Formula & Space group & Case & Functional & Result & measured \\
\hline
Tl₂SCl₆ & Fm-3m, cubic & - & PET-OMAD-S (machine-learned potential) & average volume per atom 24.7 A^3/atom & - \\
fergusonite YTaO₄ & C2/c, monoclinic & - & MACE-MPA-0 (machine-learned potential) & average volume per atom 12.7 A^3/atom & YTaO4 (P2/c): volume 12.21 Å³/atom (diffraction) \\
Ti2CuAl3 & Cmmm & on the lattice of Ti2PtAl3 & HSE06 & electronic DOS in a window of about ±0.2 eV centered on the Fermi energy 0.297 states/eV per atom & - \\
galena (PbS) & - & +3% uniaxial strain along [110], other dimensions held & r2SCAN & theoretical electronic band gap 0.60 eV & unstrained PbS (cubic, Fm-3m): band gap 0.41 eV (298 K) \\
In₅Ga₂P₃As₄ & R3m, rhombohedral & - & PBEsol & elastic stiffness coefficient c44 27.73 GPa; ν_VRH 0.287; Vickers hardness H_V from an empirical formula 4.662 GPa; longitudinal wave velocity of the polycrystalline aggregate 4.476 km/s; isotropic aggregate V_S 2.446 km/s; Debye temperature Θ_D from the average sound velocity 276.2 K & - \\
NbP₂ & C2/m, monoclinic & +1% biaxial strain in the (001) plane, other dimensions held & HSEsol & theoretical electronic band gap 0.00 eV & - \\
cubic KTaO₃ & - & +3.6% shear strain between [001] and [110] & HSE06 & theoretical lowest direct band-gap energy E_dir 4.081 eV; strain energy per atom 5.614 meV per atom; shear stress σ_s 3.947 GPa & unstrained KTaO3 (Pm-3m): smallest direct gap 4.35 eV (single crystal, spectroscopic ellipsometry) \\
Ba₃Sn₂S₇ & I4/mmm, tetragonal & - & TASK & electronic DOS in a window of about ±0.4 eV centered on the Fermi energy 0.290 states/eV per atom & - \\
TaCrSiC₃ & P3m1, trigonal & on the lattice of TaMoSiC3 & PBEsol & net magnetization 0.28 μB per atom & - \\
FeZn2Cu & P4/mmm & - & TM & electronic DOS in a window of about ±0.2 eV centered on the Fermi energy 0.447 states/eV per atom; Fermi-surface average of v_F 5.081 10⁵ m/s; degree of spin polarisation around E_F -33.74 %; largest single-site spin moment (m_max) 2.234 Bohr magnetons & - \\
tungstenite (WS₂) & P6₃/mmc, hexagonal & -1% biaxial strain in the (0001) plane & r²SCAN+D3(BJ) & lowest zone-center optical phonon frequency (negative if imaginary) 26.38 cm^-1; κ_l,avg (300 K) 147.6 W/mK; lattice thermal conductivity perpendicular to the c axis at 300 K 219.7 W/mK; lattice thermal conductivity parallel to c (300 K) 3.542 W/mK; lattice thermal conductivity (κ_xx + κ_yy + κ_zz)/3 at 300 K with one isotope per element 208.5 W/mK & unstrained WS2 (P63/mmc): thermal conductivity 53 W/(m K) (bilayer), thermal conductivity 124 W/(m K) (in the basal plane, 295 K), thermal conductivity 2.9 W/(m K) (along c, 295 K, frequency-domain thermoreflectance) \\
Pt₂RhAuZn₂ & I4/mmm, tetragonal & - & r²SCAN+SOC & average volume per atom 14.6 A^3/atom & - \\